[HSE06] ordered CdS0.5Se0.5 (space group Cm): unit cell dimension a = 15.70 Å, length of lattice vector b = 4.258 Å, lattice parameter c = 7.376 Å, ρ = 5.125 g cm⁻³, nearest-neighbor distance averaged over all atoms = 2.580 Å, conventional unit-cell parameter β = 118.0 deg
[LDA] Nb2GaAl3 (space group R-3m): atomic volume = 15.1 Å³ per atom
[DSH] ordered Cd0.125Zn0.875S0.625Se0.375 (space group P3m1), constrained to the MgZn7S5Se3 lattice: calculated direct band gap = 2.378 eV
[HSE06] ordered Ga0.25Al0.75N (space group P-43m), +0.75% (111) biaxial strain: calculated VBM–CBM gap = 4.59 eV; vs expt.: Ga0.25Al0.75N (alloy, P63mc): band gap 5.2 eV (film, doped, 295 K, photoluminescence)